First-principles data

C54-TiSi₂ | MACE-MPA-0 (machine-learned potential) | volume per atom: 14 A^3/atom; vs lab value: volume 14.14 Å³/atom (diffraction)